Calculated properties

1. H5NCl2 (space group Imm2, No. 44): vdW-DF2 formation energy -0.55 eV atom⁻¹
2. alpha-oxygen (space group C2/m, No. 12), started as C2/c: HSE06+D3(BJ) calculated band gap 4.67 eV
3. Fe7Au9 (space group I4/mmm), on the lattice of Fe7Pd9: HSE density of states within about 0.4 eV of the Fermi energy 0.391 states/eV per atom, spin polarization around the Fermi energy -8.45 %, maximum site-projected spin moment 3.549 μ_B
4. LiCrTe2 (space group P-3m1, No. 164), spins parallel: PBE0 maximum site-projected spin moment 3.298 μ_B; vs measured: LiCrTe2 (P-3m1): ordered moment = 3.09 μB (for Cr, 1.8 K, neutron powder diffraction)
5. Ti3IrPt2Si3 (space group P3m1, No. 156): r²SCAN+rVV10 (remark: doubtful: the average over energy may be far from the value at the Fermi level itself, and can even change the other way) density of states within about 0.2 eV of the Fermi energy 0.486 states/eV per atom
6. Ti4IrNi3 (space group R-3m), -1.6% biaxial strain in the (0001) plane: DFT-LDA density of states within about 0.2 eV of the Fermi energy 1.232 states/eV per atom
7. Pb7Se6Te (space group C2/m, No. 12): LAK (remark: doubtful) orientationally averaged effective hole mass (harmonic average) 0.161 m_0
8. AgYS2O8 (space group C2/m, No. 12), on the lattice of AgInS2O8: GGA-PBEsol strong optical absorption onset E_onset at 10 μm⁻¹ 5.932 eV, power reflection coefficient at 589 nm 7.876 %, 589 nm refractive index 1.780, optical extinction coefficient at a wavelength of 589 nm 0.000, 193 nm refractive index 2.299, optical extinction coefficient at a wavelength of 193 nm 0.467
9. PtAlO4 (space group P-421m): OFR2 density of states within about 0.4 eV of the Fermi energy 0.459 states/eV per atom
10. Hg2Sn4Se5Te (space group P3m1, No. 156): GGA-PBEsol density of states within about 0.4 eV of the Fermi energy 0.345 states/eV per atom
11. Sn6GeSi5 (space group P3m1, No. 156): SCAN (remark: doubtful: it includes the strain energy of another functional's geometry) formation energy 0.18 eV atom⁻¹
12. Ti3CrN2 (space group Imma, No. 74): SevenNet-l3i5 (machine-learned potential) formation energy -1.10 eV atom⁻¹
13. CrRuFeGa (space group F-43m, No. 216), on the lattice of CrRuFeAl: LAK net spin moment 0.91 μ_B/atom
14. cesium tetrafluoroantimonate(III) (space group C2, No. 5): mBJ (remark: doubtful) orientationally averaged effective hole mass (harmonic average) 5.896 m_0
15. Co3FeNi2 (space group P3m1, No. 156): r²SCAN net spin moment 1.58 μ_B/atom
16. Zr2NiSi3 (space group Fmmm, No. 69): MACE-MPA-0 (machine-learned potential) bulk modulus K 140 GPa
17. MgScRhPt (space group P4/nmm, No. 129): r²SCAN density of states within about 0.4 eV of the Fermi energy 0.345 states/eV per atom
18. La2Pt3ZnSn4 (space group P-4m2, No. 115), +3% biaxial strain in the (001) plane, other dimensions held: OFR2 density of states within about 0.2 eV of the Fermi energy 0.453 states/eV per atom
19. CaIn2Bi2 (space group P6_3/mmc, No. 194): GGA-PBEsol softest optical mode frequency at q = 0 (negative if unstable) 20.36 cm⁻¹
20. SrTiN2O8 (space group C2/c), -3.6% biaxial strain in the (100) plane: HSE calculated band gap 3.83 eV
21. Sc2Zr3Co2 (space group C2/m, No. 12), at 6 GPa: r²SCAN longest center-to-vertex distance in the Zr coordination polyhedron 2.721 Å, volume change -5.512 %
22. barium aluminum niobate (space group Fm-3m, No. 225): HSE calculated minimum vertical band gap 4.621 eV, modulus of rigidity (Hill average) 104.3 GPa, isotropic Young's modulus in the Voigt–Reuss–Hill (VRH) scheme 261.4 GPa, elastic modulus C11 267.3 GPa, elastic modulus C12 130.9 GPa, elastic modulus C44 138.7 GPa
23. Cd3MgS2Te2 (space group Pm): r²SCAN orientationally averaged effective hole mass (harmonic average) 0.345 m_0
24. Cs2PbCl4 (space group C2/m, No. 12): GGA-PBEsol mean distance d_avg of the 7 nearest atoms from the Cs site 3.501 Å